First-principles data

formula  symmetry  system  experiment  theory  remark  result
Sc2InN3  I4/mmm  -  -  PET-OMat-S (machine-learned potential)  without LO-TO splitting  highest zone-center phonon 559 cm-1
Ag  -  -  -  r²SCAN  doubtful  density of states within about 0.2 eV of the Fermi level 0.259 states/eV per atom
ReSnS3Se  #156  -  -  rev-vdW-DF2  -  density 6.247 g/cm³; mean distance to the nearest neighbour 2.519 Å; lattice constant a 3.569 Å; lattice constant c 11.57 Å; mean distance from the Re site to its 6 nearest neighbours 2.440 Å
hexagonal LuSi2  -  -  -  GGA-PBE  -  density of states within about 0.2 eV of the Fermi level 0.549 states/eV per atom; mean Fermi velocity 6.919 10⁵ m/s
HfCoRbF7  #63  -  -  r²SCAN  -  largest spin moment on one atom 2.770 μB
Sn5SbAs6  #8  -  -  LDA  -  density of states within about 0.4 eV of the Fermi level 0.392 states/eV per atom
hexagonal GaP  -  -1% uniaxial strain along [11-20]  GaP (P63mc): band gap = 2.19 eV (nanostructure, film, 10 K, photoluminescence excitation)  HSE06@PBE  -  computed band gap 2.09 eV
VNbTaN3  #187  P-6m2 order with 14% unlike pairs  -  r²SCAN  -  formation energy -1.32 eV/atom
Ba2AsNbO6  #123  -  -  MACE-MPA-0 (machine-learned potential)  -  bulk modulus 115 GPa
ordered Ta0.5Nb0.5Ru  #123  +0.8% biaxial strain in the (001) plane  -  rev-vdW-DF2  -  density of states within about 0.2 eV of the Fermi level 0.880 states/eV per atom; mean Fermi velocity 3.847 10⁵ m/s
GeSi2N4  P21/m  -  -  GGA-PBE  -  formation energy -0.79 eV/atom
TiSi2O6  #21  at 2 GPa  -  GGA-PBEsol  -  hole mass (harmonic mean over directions) 2.021 m_e